Simulation summary

When zinc metasilicate (ZnSiO<sub>3</sub>) [Ibam, No. 72] is calculated with DFT-PBE, the volume per atom is 14.4 Å3/atom. Experiment gives ZnSiO3 (C2/c) a volume of 11.05 Å³/atom (diffraction).

We ran DFT (r2SCAN) on ordered Si<sub>0.5</sub>Ge<sub>0.5</sub> [P-6m2, No. 187] and found that its θ<sub>D</sub> from the mean sound velocity is 474.2 K.

When KNaH<sub>2</sub>O<sub>2</sub> [Pm, No. 6] is calculated with MACE-MPA-0 (machine-learned potential), the lowest zone-center optical phonon frequency (negative if imaginary) is 78.19 cm-1.

When WMoN2 [P-6m2] (on the lattice of TaMoN2) is calculated with RPBE, the density of states within about 0.2 eV of the Fermi energy is 0.601 states/eV per atom.

We ran DFT (r2SCAN) on ordered AlP<sub>0.8</sub>As<sub>0.2</sub> [Cm, No. 8] and found that its E<sub>form</sub> is -0.72 eV/atom.

We ran DFT-PBE on Ba<sub>3</sub>GeO<sub>5</sub> [I4/mcm, No. 140] and found that its theoretical density is 5.814 g/cc, its avg. NN distance r<sub>NN</sub> is 2.209 Å, its a is 7.409 Å, its c-axis length is 11.75 Å and its avg. NN distance at the Ge site (4 neighbors) is 1.784 Å. Experimentally, Ba3GeO5 (tetragonal) has a density of 5.79 g/cm³.

We ran DFT-PBE on 3C-germanium carbide (+3.6% [111] uniaxial strain) (remark: without LO-TO splitting) and found that its highest phonon wavenumber at q = 0 (without LO–TO splitting) is 640 cm-1.

When TlCu<sub>2</sub>TaS<sub>4</sub> [Ama2, No. 40] ((001) in-plane biaxial strain of +1.2%) is calculated with DFT-PBEsol, the a is 7.375 Å, the lattice parameter b is 18.18 Å, the c-axis length is 5.470 Å, the theoretical density is 5.800 g/cc, the avg. NN distance r<sub>NN</sub> is 2.397 Å and the shortest Tl nearest-neighbour distance is 3.083 Å. In experiments on TlCu2TaS4 (Ama2), a = 7.387, b = 18.092, c = 5.523 Å (diffraction, on the paper's own axes).

We ran hybrid DFT (HSE06) on strontium titanate (SrTiO<sub>3</sub>) [P4mm, No. 99] and found that its calculated direct gap E<sub>g</sub>,dir is 3.698 eV. When SrTiO3 (cubic perovskite, Pm-3m) is measured, the smallest direct gap is 3.75 eV (Γ-Γ).

We ran DFT-PBEsol on a sheet of GeSSe (biaxial strain ε<sub>∥</sub> = +3%) and found that its elastic strain energy is 18.81 meV/atom and its avg. in-plane σ<sub>2D</sub> (tension > 0) is 2.863 N/m.

When YAgOS [I-4m2] is calculated with HSE03, the calculated energy gap is 0.75 eV.

When Cs<sub>2</sub>SiCl<sub>2</sub>F<sub>4</sub> [I4/mmm, No. 139] ((110) in-plane biaxial strain of +0.5%) is calculated with DFT (r2SCAN), the directional harmonic mean hole mass ⟨1/m<sub>h</sub>*⟩⁻¹ is 2.202 m₀, the elastic strain energy is -0.078 meV/atom and the half-trace of the in-plane stress tensor (compression negative) is 0.101 GPa.